Calculated properties

1. Hg2SSe [I-42d], neutral Hg vacancy, 32-atom cell, from the pure elements: PBEsol formation energy E_f 2.10 eV
2. SrSn2Te3 [Pmc21], Bi substituting for Sn (6-fold site), 1 in 8: N12 (remark: doubtful: the moment doesn't fit the electron count, so bands are partly filled on this k-mesh) theoretical largest energy gap near the Fermi level 0.328 eV, theoretical ε(lowest unoccupied) − ε(highest occupied) 0.000 eV
3. Sc2ZrPd [No. 123], neutral scandium-on-zirconium antisite, pure-element reservoirs, 32-atom supercell: r²SCAN formation energy E_f 0.10 eV
4. CaAuGa [C2/m]: PBEsol volume 20.9 Å³/atom [measured: CaAuGa (Pnma): volume 21.31 Å³/atom (diffraction)]
5. CaRhGeSi2 [No. 107]: r²SCAN length of lattice vector a 4.181 Å, lattice constant c 10.19 Å, ρ 5.064 g/cm^3, average nearest-neighbor distance 2.515 Å, minimum interatomic distance 2.347 Å
6. (100) HgZn2S2Te surface [No. 44], 4.0 Å thin film: HSE06 theoretical E_g^dir 2.970 eV
7. (010) Ba2Cu2BiS5 surface [No. 12], 6.0 Å thin film: optB88-vdW density of states within about 0.2 eV of the Fermi energy 0.507 states/eV per atom
8. PbCd3Se2Te2 [No. 38]: HSE06 heat of formation -0.57 eV per atom